Calculated properties

r2SCAN+D3(BJ) gives VSn3Se8 (space group P-3m1, #164) a formation energy of -0.48 eV/atom.
DFT-LDA predicts that Pt4AgPdPb2 (space group C2/m, #12) (fixed Pt4AgPdGe2 cell) has a computed band gap of 0.00 eV.
DFT (PBEsol) predicts that InAl5As5Sb (space group Cm, #8) (fixed InAl5P5Sb cell) (remark: doubtful) has a mean electron effective mass of 0.30 m_e.
r2SCAN meta-GGA predicts that PbCdSTe (space group R3m, #160) (ε_biax = +1.5% in the (0001) plane) has a computed smallest direct gap of 0.901 eV.
HSE06 hybrid DFT predicts that SnPt2SSe5 (space group P3m1) has a computed band gap of 0.60 eV.
SCAN predicts that MgPt4PdSb (space group P4/mmm) (remark: doubtful: it includes the strain energy of another functional's geometry) has a formation energy of -0.59 eV/atom.
MACE-MPA-0 (machine-learned potential) predicts that KIrTe2 (space group R-3m, #166) has a bulk modulus of 40 GPa.
DFT (PBEsol) gives CdGaAlSe3Te (space group P1, #1) a formation energy of -0.59 eV/atom.
r2SCAN meta-GGA gives In2ZnSiO4 (space group C2/m, #12) a formation energy of -1.76 eV/atom.
HSE06 hybrid DFT predicts that double perovskite Ba2NiMoO6 has a volume of 13.0 Å³/atom. When it is measured, the volume is 13.03 Å³/atom (diffraction).
SCAN+rVV10 gives NiAg6 (space group R-3m, #166) (remark: doubtful: it includes the strain energy of another functional's geometry) a formation energy of 0.17 eV/atom.
r2SCAN+rVV10 gives MgCd2Zn2O5 (space group I-4m2, #119) a median energy of the optical transitions of 6.161 eV.
r2SCAN meta-GGA gives KPb3 (space group R-3m) a density of 8.115 g/cm³, a mean distance to the nearest neighbour of 3.355 Å, a lattice constant a of 7.428 Å, a lattice constant c of 25.46 Å and a mean distance from the K site to its 12 nearest neighbours of 3.707 Å.
BEEF-vdW predicts that Nb2Ru3IrCo2 (space group Pmm2, #25) has a volume of 14.1 Å³/atom.
r2SCAN meta-GGA predicts that Sr3LaRuZnO8 (space group Amm2) (-1.6% biaxial strain in the (100) plane) has a longest distance from O to its first shell of neighbours of 2.351 Å and a strain normal to the (100) plane of 1.483 %.
DFT (PBEsol) gives AuScSe2 (space group P3m1, #156) (fixed AgScSe2 cell) a mean distance to the nearest neighbour of 2.577 Å and a mean distance from the Au site to its 4 nearest neighbours of 2.635 Å.